Calculated properties

With r2SCAN meta-GGA, we obtain for CuBS2 (space group R3m) a calculated energy gap of 0.00 eV. Experiment gives CuBS2 (I-42d) a band gap of 3.61 eV (powder, UV-Vis diffuse reflectance).

With r2SCAN meta-GGA, we obtain for VWCu2 (space group P21/m) (no spin) a ρ_calc of 11.43 g/cm3, an energy of cohesion of 5.11 eV/atom and a total density of states (TDOS) at EF of 0.56 per eV per atom.

With r2SCAN+rVV10, we obtain for CrMnAsF (space group P42/nmc) a total magnetic moment per atom of 0.00 Bohr magnetons per atom.

Calculations on TaIr3O8 (space group Immm) with r2SCAN meta-GGA yield a ρ_calc of 11.14 g/cm3, a formation energy ΔEcp relative to the most competing phases of 69 meV atom⁻¹, an energy of cohesion of 5.82 eV/atom and a total density of states (TDOS) at EF of 0.33 per eV per atom.